DFT results

## Co4Al3Ge in Pmmm, -2% uniaxial strain along [001]
TASK results
magnetic moment per atom: 0.21 μB per atom

## MgHf4Co5 in P4/mmm
PBEsol results
atomic volume: 14.7 A^3/atom

## Mg3BeN2O in P4/mmm
PBEsol results
computed band gap: 1.21 eV

## Fe2Rh5Pt in I4/mmm, -1.5% biaxial strain in the (001) plane
PBEsol results
DOS within ~0.2 eV of EF: 0.968 states/eV per atom
spin polarisation near the Fermi level: 24.67 %
highest spin moment of any atom: 2.950 Bohr magnetons
E(ε) − E(0): 7.112 meV/atom
direction-averaged in-plane stress σip (positive for tension): -5.852 GPa

## AlIn3N3As in Pm
OFR2 results
DOS within ~0.2 eV of EF: 0.094 states/eV per atom

## ordered Hg0.6Zn0.4Te in Cm
Stillinger-Weber (force field) results
lowest Γ-point phonon frequency excluding acoustic modes (imaginary reported as negative): 41.14 cm⁻¹

## Ta3Ru3Pd2 in Pmmm, -2.25% biaxial strain in the (100) plane
r²SCAN results
DOS within ~0.2 eV of EF: 0.691 states/eV per atom
E(ε) − E(0): 19.52 meV/atom
direction-averaged in-plane stress σip (positive for tension): -9.312 GPa

## Sr2SnS3 in C2/c
r²SCAN results
computed band gap: 2.30 eV

## In4N3P in Cm
MS0 results
E_form: 0.11 eV per atom

## Gd2Si2O7 in C2/m
PBEsol results
θD^el: 436.3 K

## ordered Cd0.6Zn0.4Se0.8Te0.2 in R3m
PET-OMAD-S+D3(BJ) (machine-learned potential) results
GH: 16.75 GPa
VRH-averaged elastic modulus E: 45.68 GPa
C11: 78.30 GPa
C12: 41.42 GPa
C13: 41.24 GPa
C33: 101.1 GPa

## ordered Sc0.2Al0.8N in Immm, -1.2% biaxial strain in the (001) plane
HSE06 results
computed lowest direct band-gap energy E_dir: 3.211 eV
median of the optical transition energies: 10.16 eV
expt.: Sc0.2Al0.8N (wurtzite, P63mc): band gap 5.4 eV (film, optical absorption)

## CdGaAsSe in R3m, on the lattice of CdGaSbSe
r²SCAN results
C44: 23.17 GPa
νH: 0.191
longitudinal sound speed in the polycrystalline material: 3.688 km/s
transverse sound velocity vt of the polycrystalline aggregate: 2.280 km/s
θD^el: 244.0 K

## Ru6Pt6CuNi3 in Fmm2
r²SCAN+rVV10 results
atomic volume: 13.4 A^3/atom

## ordered La2Ru2Al0.5Ga0.5 in C2, +1.2% biaxial strain in the (100) plane
r²SCAN results
unit-cell edge length a: 10.07 angstrom
lattice constant b: 6.002 angstrom
c lattice constant: 7.976 angstrom
D_calc: 7.830 g/cm3
mean nearest-neighbor separation: 2.585 angstrom
shortest center-to-vertex distance in the Ru coordination polyhedron: 2.563 angstrom

## Zn6TiO8 in Fm-3m
r²SCAN results
atomic volume: 10.4 A^3/atom

## rock-salt BaO in Fm-3m, +3% shear strain between [001] and [110]
HSE06 results
computed lowest direct band-gap energy E_dir: 3.331 eV
E(ε) − E(0): 2.058 meV/atom
shear component of the stress tensor: 1.115 GPa
expt.: unstrained BaO (NaCl type, Fm-3m): smallest direct gap 3.98 eV (single crystal, 2 K, direct gap at X point)

## ZrPt6Ag in Cmmm, Cmmm order
r²SCAN results
DOS within ~0.4 eV of EF: 0.779 states/eV per atom
energy difference ΔE with respect to the P4/mmm ordered configuration: 34.87 meV/atom

## La3AgO6 in P2/m
PBEsol results
directionally averaged hole effective mass (harmonic mean): 2.192 m_e
GH: 46.95 GPa
VRH-averaged elastic modulus E: 124.8 GPa
νH: 0.329
longitudinal sound speed in the polycrystalline material: 5.190 km/s

## In4Al2P3As3 in P3m1
HSE06 results
computed band gap: 1.43 eV

## SrAlGeH in P3m1, +2% biaxial strain in the (10-10) plane
LDA results
atomic volume: 18.8 A^3/atom

## YCuGa in C2/m
HSE06 results
E_form: -0.57 eV per atom

## Pt2Al3 in P-3m1, -2% uniaxial strain along [11-20]
HSE12s results
computed band gap: 0.00 eV

## Pt5Ag in P4/mmm, -0.8% biaxial strain in the (100) plane
PBEsol results
DOS within ~0.2 eV of EF: 1.403 states/eV per atom
E(ε) − E(0): 2.002 meV/atom
direction-averaged in-plane stress σip (positive for tension): -2.715 GPa

## SbInO3 in Pnma
GAM results
computed lowest direct band-gap energy E_dir: 1.852 eV

## SbSe2 in C2/m, +2% biaxial strain in the (001) plane
PBEsol+D3(BJ) results
E(ε) − E(0): 7.061 meV/atom
direction-averaged in-plane stress σip (positive for tension): 2.288 GPa

## C6H16CoN10O8 in P-1, +1.2% biaxial strain in the (001) plane
HSE06+D3 results
computed band gap: 5.05 eV

## Ti6W5Al in Immm, -1.5% uniaxial strain along [100]
r²SCAN results
DOS within ~0.4 eV of EF: 1.089 states/eV per atom
E(ε) − E(0): 2.328 meV/atom
uniaxial stress σ (positive in tension): -2.350 GPa

## Hf2Fe2In in P4/mbm
AM05 results
magnetic moment per atom: 0.52 μB per atom

## tin(IV) nitride (Sn3N4) in Pnma
r²SCAN results
lowest Γ-point phonon frequency excluding acoustic modes (imaginary reported as negative): -75.89 cm⁻¹

## TiSi4C5 in R3m
LAK results
effective mass of electrons: 0.52 m_e

## Mg2BeCd2HgS6 in Pm
LDA results
directionally averaged hole effective mass (harmonic mean): 0.432 m_e